DFT results

Formula, Space group, Case, Functional, Remark, Result, measured
tetragonal Ti2CoCu, "P4/mmm, #123", "under biaxial strain of +1% in the (100) plane, other dimensions fixed", PBEsol, doubtful, largest spin moment on one atom 0.474 μB, -
trigonal ordered Sn0.875Si0.125, "P3m1, #156", (0001)-plane biaxial strain: +1.5%, SevenNet-0 (machine-learned potential), -, "energy relative to the unstrained cell 2.937 meV/atom; mean in-plane stress, positive in tension 0.895 GPa", -
MoTe2, -, sheet, PBE, -, mean in-plane Young's modulus of the sheet 78.78 N/m, -
cubic SrF2, Fm-3m, -, BLYP, -, volume 17 Å³ per atom, volume = 16.26 Å³/atom (diffraction)
MnFeAs, P-62m, +1% biaxial strain in the (0001) plane, PBEsol, -, theoretical band gap 0.0 eV, -
trigonal K2PdC2, "P-3m1, #164", (10-10)-plane biaxial strain: -1.5%, PBEsol, -, lowest optical phonon at the zone centre (negative if imaginary) 52.12 cm⁻¹, -
trigonal InBN2, "P3m1, #156", -, PET-MAD-S 1.6 (machine-learned potential), doubtful: the cell is unstable against strain in DFT, elastic constant C11 13.37 GPa; elastic constant C12 367.0 GPa; elastic constant C13 115.7 GPa; elastic constant C33 570.4 GPa; elastic constant C44 42.04 GPa, -
FeSi-type OsSi, "P213, #198", (111)-plane biaxial strain: -1%, PBEsol, -, "energy relative to the unstrained cell 4.426 meV/atom; mean in-plane stress, positive in tension -5.149 GPa", -
WGeTi, C2/m, -, MACE-MPA-0 (machine-learned potential), doubtful, lowest optical phonon at the zone centre (negative if imaginary) 46.81 cm⁻¹, -
orthorhombic Li2PbZrSe4, "Pmm2, #25", -, PBEsol, doubtful: the gap is so narrow that the bands may be inverted, hole mass (harmonic mean over directions) 0.460 m_e, -
rhombohedral Ta3Sb2, "R-3m, #166", -, r2SCAN, -, volume 21 Å³ per atom, -
hexagonal W6AlSiC4, "P-6m2, #187", +1% uniaxial deformation along [1-100], PBEsol, -, volume 12 Å³ per atom, -
tetragonal BaPbTi2O6, "P4/mmm, #123", -, PBE, -, volume 13 Å³ per atom, -
monoclinic ZrNbRu2Si2, "Pm, #6", pressure: 2 GPa, r2SCAN, -, volume 15 Å³ per atom, -
cubic CdNi3Sn4O12, "Im-3, #204", -, r2SCAN, -, largest spin moment on one atom 1.680 μB, -
tetragonal NbVN2, "P4/mmm, #123", -, PBE, -, density of states within about 0.2 eV of the Fermi level 0.795 states/eV per atom; mean Fermi velocity 4.506 10⁵ m/s, -